First-principles data

formula & space group & case & method & remark & result & observed \\
\hline
Sb5O7I & P2_1/c & - & PBEsol & it relaxed far from the starting structure & heat of formation -1.23 eV atom⁻¹ & - \\
zinc-blende BeS & - & r²SCAN-relaxed geometry & PBEsol-1/2 & - & computed energy gap 4.75 eV & band gap 5.5 eV \\
PdErSb & F-43m & - & LDA & - & bulk modulus B 112 GPa & - \\
half-Heusler SnNiZr & F-43m & - & B3LYP & - & polycrystalline shear modulus G 73.8 GPa; polycrystalline elastic modulus E 184 GPa; polycrystalline Poisson's ratio ν 0.248; single-crystal elastic constant C11 229 GPa; single-crystal elastic constant C12 68.0 GPa; single-crystal elastic constant C13 68.0 GPa & shear modulus 75.1 GPa (half-Heusler, isotropic polycrystal, printed as c44, RUS), Young's modulus 214 GPa (half-Heusler, polycrystal, RUS), Poisson's ratio 0.249 (half-Heusler, polycrystal, hot-pressed) \\
stannite-type SnCdCu2Se4 & - & - & AM05 & - & mean atomic volume 24.2 Å³ per atom & volume 24.26 Å³/atom (diffraction) \\
demicheleite-(I) (BiSI) & Pnma & - & PBE & it relaxed far from the starting structure & heat of formation -0.42 eV atom⁻¹ & formation enthalpy -121.7 kJ/mol, or -0.4204 eV/atom (powder, 298 K, EMF of concentration cells) \\
CsSCN & Pnma & - & LDA & - & heat of formation -0.49 eV atom⁻¹ & formation enthalpy -0.542 eV/atom (298 K, thiocyanate) \\
α-quartz GeO2 & P3_121 & - & SCAN & - & mean atomic volume 13.5 Å³ per atom & volume 13.54 Å³/atom (298 K, diffraction) \\